First-principles data

We ran DFT-PBE on ZnSnTe2 (No. 140) and found that its volume is 29.3 A^3/atom.

When Pb4SSe3 (No. 123) is calculated with GFN1-xTB (tight binding), the volume is 25.3 A^3/atom.

We ran SevenNet-l3i5 (machine-learned potential) on FeCo3 (No. 221) and found that its volume is 11.2 A^3/atom.

When Pt3Ru3La2B4 (No. 191) ((10-10) in-plane biaxial strain of -3%) is calculated with DFT-PBEsol, the volume is 13.4 A^3/atom.

Experiment gives Sn (I41/amd) at ambient pressure a volume of 27.06 Å³/atom (298 K, diffraction). When bcc Sn (Im-3m) (at 0.5 GPa) is calculated with MACE-MPA-0 (machine-learned potential), the volume is 27.1 A^3/atom.

We ran PET-OMat-S (machine-learned potential) on MgCs2AsI (No. 46) and found that its volume is 46.5 A^3/atom.

We ran rev-vdW-DF2 on BaAl2ZrO6 (P21/m) (at 6 GPa) and found that its volume is 13.3 A^3/atom.

We ran DFT-r2SCAN on Ti3MoSi3Ge (Pm) (-1% uniaxial strain along [100]) and found that its volume is 14.7 A^3/atom.

When Sn3S4Se2 (No. 156) is calculated with DFT (LDA), the volume is 22.7 A^3/atom.

As measured, SiC (R3m) has a volume of 10.35 Å³/atom (diffraction). We ran PET-OMAD-S (machine-learned potential) on SiC (No. 194) and found that its volume is 8.3 A^3/atom.

In experiments on ZrO2 (P42/nmc) at ambient pressure, the volume is 11.16 Å³/atom (diffraction). When ZrO2 (No. 137) (external pressure of 2 GPa) is calculated with rigid-ion Morse (force field) (remark: doubtful: this method may have relaxed the cell to another structure than the given one), the volume is 10.9 A^3/atom.

When V2Nb3Ta3N8 (No. 156) (-2% [11-20] uniaxial strain) is calculated with MACE-MPA-0 (machine-learned potential), the volume is 10.4 A^3/atom.

We ran PET-OMat-S (machine-learned potential) on AgNiSb2 (P-3m1) and found that its volume is 20.9 A^3/atom.

When CdHgSeTe (P3m1) is calculated with DFT-PBEsol, the volume is 31.5 A^3/atom.

Measurements on C (Fd-3m) find a volume of 5.67 Å³/atom (303 K, diffraction). We ran DFT-r2SCAN on C (No. 227) and found that its volume is 5.6 A^3/atom.

We ran DFT-PBE on Sn2LaKO6 (No. 38) ((010) in-plane biaxial strain of -1%) and found that its volume is 13.7 A^3/atom.

We ran PBE+U on Ta2Mn2SrO9 (No. 36) and found that its volume is 13.3 A^3/atom.

As measured, InN (P63mc) has a volume of 15.39 Å³/atom (diffraction). We ran DFT-PBE on zinc-blende InN and found that its volume is 16.0 A^3/atom.

We ran PET-OMat-S (machine-learned potential) on ZnGaAlO4 (No. 160) and found that its volume is 10.7 A^3/atom.

When AlBNAs (No. 160) is calculated with CHGNet 0.3.0 (machine-learned potential), the volume is 13.1 A^3/atom.

As measured, unstrained CaSO4 (Cmcm) has a volume of 12.73 Å³/atom (diffraction). We ran DFT-PBEsol on anhydrite (CaSO4) (No. 63) (+0.8% [100] uniaxial strain) and found that its volume is 12.7 A^3/atom.

We ran MACE-MPA-0 (machine-learned potential) on SrCaDySbO6 (F-43m) and found that its volume is 14.6 A^3/atom.

When YScFe4 (F-43m) (-0.5% biaxial strain in the (001) plane) is calculated with DFT-PBEsol, the volume is 14.1 A^3/atom.

We ran DFT-PBE on MoWCO (P3m1) and found that its volume is 12.3 A^3/atom.